Computed values

optB88-vdW predicts that Bi [No. 129] has a volume per atom of 35 A^3/atom. As measured, Bi (R-3m) has a volume of 35.07 Å³/atom (78 K, diffraction).

PET-OMat-S (machine-learned potential) predicts that InGa3AlP5 [R3m] (+1.5% biaxial strain in the (0001) plane) has an energy relative to the unstrained structure of 4.822 meV per atom and a mean in-plane stress (negative in compression) of 2.288 GPa.

GGA-PBE gives RbLiTi4O8 [F-43m] a ρ of 3.914 g/cc, a mean nearest-neighbour distance of 2.064 angstrom, an a of 8.875 angstrom and an average Rb-site bond length (4 nearest neighbors) of 2.334 angstrom.

PET-OMAD-S+D3(BJ) (machine-learned potential) predicts that KY2CuS4 [No. 63] has a volume per atom of 21 A^3/atom. Experiment gives it a volume of 22.50 Å³/atom (diffraction).